DFT results

Formula; Space group; System; Functional; Result; experimental value
trigonal Li₃Sr₂NbP₄; P3̄m1, #164; -; HSE06; heat of formation -1.0 eV/atom; -
tetragonal Nb₁₇ReZn₂In₄; P4̄m2, #115; -; a learned potential, on a structure that the potential relaxed and DFT didn't; "V_MLIP (MLIP-relaxed geometry, not DFT-relaxed) 17.80 A^3/atom; MLFF formation energy E_form of the MLFF-optimised structure without DFT re-optimisation -0.026 eV/atom; MLIP energy above competing phases (MLIP-relaxed structure, no DFT relaxation) 91 meV atom⁻¹"; -
trigonal ScAsS; P3m1, #156; spin-orbit: if heavy; isotropic Eliashberg theory in r2SCAN; Tc (iso. Eliashberg, r2SCAN, incl. any SOC correction) 0.9 K; -
gamma-magnesium silver antimonide; -; -; r2SCAN; volume 25 A^3/atom; MgAgSb (I-4c2): volume = 22.27 Å³/atom (diffraction)
trigonal HfNb₄Mo; P3̄m1, #164; spin-orbit: if heavy; Eliashberg theory (on r2SCAN's linear response, with PBEsol's spin-orbit correction); "ξ_clean 17 nm; superconducting gap variation across the Fermi surface (r2SCAN, SOC-corrected where applicable) 24 %; r2SCAN λ⟨ω²⟩ with spin-orbit correction where applied 308 meV²"; -
rhombohedral CaGeTe₂; R3̄m, #166; -; HSE06; "computed direct gap Eg^dir 2.08 eV; computed Eg (with SOC) 1.86 eV"; -
cubic rubidium tantalate (RbTaO₃); Pm3̄m, #221; -; a learned potential, on a structure that the potential relaxed and DFT didn't; "V_MLIP (MLIP-relaxed geometry, not DFT-relaxed) 12.96 A^3/atom; MLFF formation energy E_form of the MLFF-optimised structure without DFT re-optimisation -2.862 eV/atom; MLIP energy above competing phases (MLIP-relaxed structure, no DFT relaxation) 7 meV atom⁻¹"; RbTaO3 (C2/m): volume = 16.53 Å³/atom (diffraction)
orthorhombic Ca₂HgAs₂; Cmc2₁, #36; -; HSE06; "computed direct gap Eg^dir 0.88 eV; density 5.61 g cm⁻³; decomposition energy (negative if stable) -7 meV atom⁻¹"; -